Calculated properties

We ran DFT-PBEsol on the calcium palladium arsenide CaPdAs2 in Cmcm and found that its E_f is -0.75 eV atom⁻¹.
We ran DFT (LDA) on Sc6Se5S in C2/m (remark: doubtful: it includes the strain energy of another functional's geometry) and found that its E_f is -1.85 eV atom⁻¹.
We ran rev-vdW-DF2 on the barium tin nitride Ba3SnN in P6_3/mmc (remark: doubtful: it includes the strain energy of another functional's geometry) and found that its E_f is -0.67 eV atom⁻¹.
We ran SevenNet-0 (machine-learned potential) on the sodium indium gallium sulfide Na2InGaS4 in I-4 (remark: doubtful: it relaxed to a cell whose proportions differ from the given one's by over 8%) and found that its E_f is -0.91 eV atom⁻¹.
We ran DFT (r2SCAN) on the strontium calcium zinc silicide SrCa2Zn2Si2 in R-3m and found that its E_f is -0.45 eV atom⁻¹.
When Cu4C4N4SeS3 in R3m is calculated with hybrid DFT (HSE06), the E_f is 0.13 eV atom⁻¹.
We ran PET-MAD-S 1.6+D3(BJ) (machine-learned potential) on B4Te3SeS4 in P1 and found that its E_f is -0.22 eV atom⁻¹.
We ran hybrid DFT (HSE06) on intermetallic Ba5Zn3Cd3 in P-6m2 (remark: doubtful: it includes the strain energy of another functional's geometry) and found that its E_f is -0.21 eV atom⁻¹.
When the tantalum molybdenum selenide TaMoSe4 in Pmma is calculated with PET-OMAD-S (machine-learned potential) (remark: doubtful: it includes the strain energy of another functional's geometry), the E_f is -0.78 eV atom⁻¹.
When the platinum indium fluoride PtInF6 in C2/m is calculated with DFT-PBEsol (remark: doubtful: it includes the strain energy of another functional's geometry), the E_f is -1.69 eV atom⁻¹.
When the barium bismuth oxide BaBi2O4 in C2/m is calculated with rev-vdW-DF2, the E_f is -1.87 eV atom⁻¹.
We ran DFT-PBEsol on intermetallic SrCaNi4Sn2 in P-6m2 and found that its E_f is -0.35 eV atom⁻¹.
We ran rev-vdW-DF2 on the indium gallium aluminum nitride In3GaAl2N6 in C2 (remark: doubtful: it includes the strain energy of another functional's geometry) and found that its E_f is -0.59 eV atom⁻¹.
When VZrHfTe4Se2 in P1 is calculated with rVV10, the E_f is -0.73 eV atom⁻¹.
When rhombohedral CeBaO3 in R-3c is calculated with MACE-MPA-0 (machine-learned potential), the E_f is -3.33 eV atom⁻¹. Experiment gives CeBaO3 (Pnma) a formation enthalpy of -1690 kJ/mol (298.15 K, solution calorimetry in HCl + KI).
We ran rVV10 on the iron tantalum sulfide FeTa2S6 in C2/m and found that its E_f is -0.92 eV atom⁻¹.
We ran rVV10 on a two-dimensional crystal of Al2Mg2Se3Te2 in P-3m1 (1 layer) and found that its E_f is -0.84 eV atom⁻¹.
We ran DFT (r2SCAN) on the chromium copper nitride Cr2CuN in Pmmn (remark: doubtful: it includes the strain energy of another functional's geometry) and found that its E_f is 0.01 eV atom⁻¹.
We ran PET-OMat-S (machine-learned potential) on intermetallic W5MoNi2 in P-4m2 and found that its E_f is 0.12 eV atom⁻¹.
We ran SCAN on GeSi5 in Pmn2_1 (remark: doubtful: it includes the strain energy of another functional's geometry) and found that its E_f is 0.01 eV atom⁻¹.
We ran optB88-vdW on Si8C2Sn5Ge in Amm2 (remark: doubtful: it includes the strain energy of another functional's geometry) and found that its E_f is 0.39 eV atom⁻¹.
We ran DFT (r2SCAN) on intermetallic CsK2Au2 in Cmc2_1 and found that its E_f is -0.27 eV atom⁻¹.
When intermetallic Sr4Ca4MgAg3 in P1 is calculated with vdW-DF-cx (remark: doubtful: it includes the strain energy of another functional's geometry), the E_f is -0.16 eV atom⁻¹.
We ran PET-OMat-S (machine-learned potential) on the magnesium beryllium sulfide MgBe2S3 in Cc and found that its E_f is -1.14 eV atom⁻¹.
When intermetallic Fe2Ru3Co4Ni in Pm is calculated with MACE-MPA-0 (machine-learned potential), the E_f is 0.16 eV atom⁻¹.
When Ba3MgZn5Sb6 in P31m is calculated with DFT (r2SCAN), the E_f is -0.68 eV atom⁻¹.
We ran OFR2 on CrSi2-type NbGe2 (remark: doubtful: it includes the strain energy of another functional's geometry) and found that its E_f is -0.34 eV atom⁻¹. As measured, it has a formation enthalpy of -87.1 kJ/mol (hexagonal, 298 K, derived from disproportionation temperature and thermodynamic data).
When a sheet of InSbS3 in C2/m (1 layer) is calculated with SevenNet-l3i5+D3(BJ) (machine-learned potential), the E_f is -0.42 eV atom⁻¹.
When AlHgCdCuSe4 in I-4 is calculated with DFT-PBEsol, the E_f is -0.48 eV atom⁻¹.
We ran r2SCAN+D3(BJ) on Mo3TaSe2S4Te2 in Cm and found that its E_f is -0.82 eV atom⁻¹.
We ran DFT-PBEsol on Ca4Sb2N in I4/mmm and found that its E_f is -1.05 eV atom⁻¹.
We ran DFT-PBEsol on the yttrium tantalum iridium antimonide YTaIr2Sb2 in Pmn2_1 and found that its E_f is -0.74 eV atom⁻¹.